Calculated properties

According to PBEsol, with HSE06's band energies, TmBiO₃ in R3c has a weighted electron mobility μ(m*_DOS/me)^(3/2) of 44 cm²/(V s) and a c-axis electron mobility of 29 cm²/(V s).

According to r2SCAN+rVV10, TiMo₂ in P3̄m1 has a formation energy per atom of -0.1 eV per atom.

At the r2SCAN level, monoclinic indium orthotantalate shows a lattice thermal conductivity along the a axis at room temperature from the Boltzmann transport equation with r2SCAN of 12.72 W/(m K), a b-axis lattice thermal conductivity at room temperature from the Boltzmann transport equation with r2SCAN of 9.54 W/(m K), a lattice thermal conductivity κL in the c direction at room temperature from the phonon BTE with the r2SCAN functional of 16.02 W/(m K), a thermal-conductivity-weighted median phonon mean free path at room temperature from r2SCAN BTE calculations of 48.8 nm, a lattice contribution to the thermal conductivity at room temperature (directional average, single isotope per element, r2SCAN + BTE) of 12.77 W/(m K) and a proportion of heat-carrying phonon scattering due to four-phonon interactions in an r2SCAN BTE calculation at room temperature of 3.6 %.

According to r2SCAN, Ge2B2O7 in C2/m has a V/N of 8 Å^3/atom.

According to r2SCAN, Li4FeIr2O8 in I4/mmm has a V/N of 9 Å^3/atom.

At the r2SCAN level, SiS2 in P4/nmm shows a V/N of 28 Å^3/atom. As measured, SiS2 (I-42d) has a volume of 21.34 Å³/atom (diffraction).

At the MPB, on r2SCAN+rVV10 with the gap of HSE06 level, HgMo₃Se₆ in P3̄m1 shows a min. pitch of two adjacent waveguides operating at 1550 nm of 735 nm.

At the r2SCAN level, NaTaO2 in P21/m shows a net magnetic moment μ of 0.0 μB per atom.

According to Boltzmann equation in r2SCAN+rVV10, VMoTe₂Cl₂ in P3m1 (temperature: 300, grain: 50) has a mean relative phonon linewidth at room temperature (BTE, r2SCAN) of 0.55 % and a fraction of the phonon thermal conductivity carried by interband tunneling at room temperature (r2SCAN BTE) of 0.30 %.

According to r2SCAN, Re₅RuB₁₂ in P6̄2m has an elastic shear modulus of 284 GPa and a modulus of elasticity of 669 GPa.

At the r2SCAN level, Cu3Hg in P63/mmc shows an elastic shear modulus of 34.9 GPa and a modulus of elasticity of 96.2 GPa.

At the r2SCAN level, Li2CuH4 in I4/mmm shows a crystal density of 2.40 g/cm^3, a crystal binding energy relative to isolated atoms of 2.49 eV per atom and an electronic density of states at the Fermi level N(EF) of 0.145 per eV per atom.

According to r2SCAN, LiAl₃B₈ in P6/mmm has a V/N of 9 Å^3/atom.

At the r2SCAN level, NiPt₃P₈ in R3̄ shows a formation energy per atom of -0.7 eV per atom.

At the AMSET without the carriers' screening of phonons (r2SCAN's bands fitted to HSE06's, with spin-orbit coupling) level, As₂SeS₂ in P2₁/c shows a relative contribution of polar optical phonons to electron scattering in the pure crystal at 600 K of 95 %, an n-type power factor anisotropy at 600 K (AMSET, best-axis peak over worst-axis value at the same doping) of 5.2, a maximum n-type power factor along the best axis at 600 K (AMSET) of 12.9 μW/(cm K²), an electrical conductivity σ calculated with AMSET for 10¹⁹ cm⁻³ electron doping at 600 K of 31 S/cm and a μe (n = 10¹⁹ cm⁻³, 600 K, AMSET) of 20 cm²/(V s).

According to r2SCAN, ScAlN2 in Pmc21 (remark: without LO-TO splitting) has a highest Γ-point phonon frequency of 737 1/cm.